Formula  Space group  Case  Functional  Remark  Result  measured
In$_{2}$Al$_{4}$As$_{5}$Sb  #156  -  rSCAN  -  ΔE$_{f}$ -0.5 eV per atom  -
In2Ga2N3As  P3m1  -1.6% uniaxial strain along [0001]  PBEsol  -  N(E) within ~0.2 eV of E$_{F}$ 0.091 states/eV per atom; E(ε) − E(0) 2.119 meV atom⁻¹; σ$_{uniaxial}$ (tensile > 0) -2.634 GPa  -
Gd3ZrO  P-4m2  -  HSE06  -  computed electronic band gap 0.0 eV  -
Ba$_{2}$CaRuS$_{6}$  #87  -  MACE-MPA-0 (machine-learned potential)  -  elastic stiffness coefficient c$_{44}$ 16.75 GPa; VRH Poisson's ratio 0.337; longitudinal wave speed c$_{L}$ in a polycrystal 4.560 km/s; polycrystalline transverse sound velocity 2.262 km/s; Debye temperature derived from elastic moduli 259.5 K  -
TiNbSn2As2  P4mm  -  LDA  -  N(E) within ~0.2 eV of E$_{F}$ 0.336 states/eV per atom  -
MgZnS2  P3m1  -  PET-MAD-S 1.6 (machine-learned potential)  -  ΔE$_{f}$ -1.3 eV per atom  -
CsInS$_{2}$  #166  -  RPA@r2SCAN  -  ΔE$_{f}$ -1.2 eV per atom  -
ordered InAs$_{0.25}$Sb$_{0.75}$  #121  -  r2SCAN  -  elastic stiffness coefficient c$_{44}$ 31.03 GPa; VRH Poisson's ratio 0.282; empirically predicted hardness H$_{V}$ 3.572 GPa; longitudinal wave speed c$_{L}$ in a polycrystal 3.737 km/s; polycrystalline transverse sound velocity 2.059 km/s; Debye temperature derived from elastic moduli 212.0 K  -
FeWO4  P-1  on the lattice of CuWO4  r2SCAN  -  maximum site-projected spin moment 3.639 μ_B  unstrained FeWO4 (P2/c): ordered moment = 4.75 μB (for Fe, 30 K, neutron powder diffraction)
Cs$_{2}$BaPb$_{2}$Te$_{4}$  #12  +3.6% shear, axes [001] and [010]  vdW-DF-cx  -  computed electronic band gap 0.9 eV  -
CoAu$_{3}$Sn$_{4}$  #164  -  HSE06  -  ΔE$_{f}$ 0.0 eV per atom  -
CaYB$_{2}$O$_{6}$  #148  -  SevenNet-0 (machine-learned potential)  -  ΔE$_{f}$ -2.8 eV per atom  -
carbon dioxide  #60  pressure: 4 GPa  PET-OMAD-S+D3(BJ) (machine-learned potential)  -  average volume per atom 11 Å^3/atom  CO2 (Pa-3) at ambient pressure: volume = 14.82 Å³/atom (150 K, diffraction)
LaRuIrAsP  #21  -  MS0  doubtful: it includes the strain energy of another functional's geometry  ΔE$_{f}$ -0.9 eV per atom  -
MnIrCoPb  #216  -  HSE12s  without LO-TO splitting  top zone-centre optical mode 195 1/cm  -
YCu2GeP  I4mm  -  HSE06  doubtful: it includes the strain energy of another functional's geometry  ΔE$_{f}$ -0.6 eV per atom  -
Hf$_{5}$C$_{4}$O  #71  -  AM05  -  N(E) within ~0.2 eV of E$_{F}$ 0.186 states/eV per atom  -
Ba2SH2  I4/mmm  on the lattice of Ra2SH2  r2SCAN  -  onset energy of strong light absorption (abs. coeff. 10/μm) 3.525 eV; reflectivity at 589 nm 14.62 %; refractive index at 589 nm 2.238; extinction coefficient at 589 nm 0.000; refractive index at 193 nm 1.603; extinction coefficient at 193 nm 1.506  -
Sc$_{2}$Fe$_{2}$Al  #71  -  PBEsol+SOC  -  magnetic moment 0.4 μB/atom  -
LiAg$_{2}$PSe$_{4}$  #82  -  PET-MAD-S 1.6 (machine-learned potential)  -  ΔE$_{f}$ -0.4 eV per atom  -
β-mercury sulfide  #216  under uniaxial strain of -3.6% in the [111] direction  WC  -  average volume per atom 25 Å^3/atom  unstrained HgS (F-43m): volume = 25.05 Å³/atom (diffraction)
InZr$_{3}$C$_{2}$ MAX phase  -  -  r2SCAN  -  average volume per atom 17 Å^3/atom  -
TiRu$_{3}$  #221  -  PBEsol+SOC  -  N(E) within ~0.2 eV of E$_{F}$ 1.166 states/eV per atom; ⟨v$_{F}$⟩ 4.258 10⁵ m/s; VRH-averaged elastic modulus E 305.8 GPa; elastic stiffness coefficient c$_{11}$ 380.9 GPa; elastic stiffness coefficient c$_{12}$ 220.9 GPa; elastic stiffness coefficient c$_{44}$ 149.6 GPa  -
LiTiRhGe  #216  -  HSE06  doubtful  conduction-band effective mass 0.82 m0  -
CaUSi4  Cm  -  SevenNet-0 (machine-learned potential)  not the ground state  ΔE$_{f}$ -0.3 eV per atom  -
ordered Ba$_{0.5}$Sr$_{0.5}$FeO$_{3}$  #123  +4.5% shear, axes [001] and [100]  r2SCAN  doubtful  spin polarization ratio near the Fermi energy 29.77 %  -
Ti$_{3}$Cu$_{2}$In$_{3}$  #189  (0001) plane strained biaxially by +1.6%  LDA  -  magnetic moment 0.0 μB/atom  -
YInOSe$_{2}$  #129  -  RS-DDH  -  computed minimum direct band gap 1.487 eV  -
HfFeCo$_{4}$  #216  -  SCAN+rVV10  doubtful: it includes the strain energy of another functional's geometry  ΔE$_{f}$ -0.2 eV per atom  -
ordered PbMg$_{3}$Se$_{2}$Te$_{1.5}$S$_{0.5}$  #42  (001) plane strained biaxially by -1%  PBEsol+D3(BJ)  doubtful  harmonic mean of the directional hole effective masses 1.922 m0  -
ordered AlAs$_{0.25}$Sb$_{0.75}$  #7  -  HSE06  -  average volume per atom 28 Å^3/atom  -
HfTa$_{2}$C  #65  under uniaxial strain of +3% in the [100] direction  PBEsol  -  average volume per atom 16 Å^3/atom  -